Calculated properties

According to DFT-PBEsol, Na9Ga4 [Cmcm] has a volume of 25.8 Å³ per atom.
According to r²SCAN+rVV10, wurtzite CdSe [P63mc] has an elastic constant C33 of 84.12 GPa, an elastic constant C44 of 12.03 GPa, a Poisson's ratio (Hill average) of 0.382, a longitudinal speed of sound in a polycrystal of 3.616 km/s, a transverse speed of sound in a polycrystal of 1.583 km/s and an elastic Debye temperature of 174.1 K. Experiment gives it a C33 of 84.51 GPa (single crystal, 300 K), a C44 of 13.2 GPa, a Poisson's ratio of 0.38 (polycrystal, 295 K, from pulse-echo speeds of sound), a longitudinal speed of sound of 3.57 km/s (single crystal, low temperature, resonant Brillouin scattering), a transverse speed of sound of 1.54 km/s (hexagonal, class 6mm, piezoelectrically stiffened shear mode v4D) and a Debye temperature of 180 K.
According to MEAM (force field), CoFe [C2/c] has a volume of 11.6 Å³ per atom. In experiments on CoFe (Pm-3m), the volume is 11.66 Å³/atom (diffraction).
According to PBE0@PBE, α-Ga2O3 [R-3c] has a calculated band gap of 5.15 eV. Experimentally, it has a band gap of 5.1 eV (α, corundum).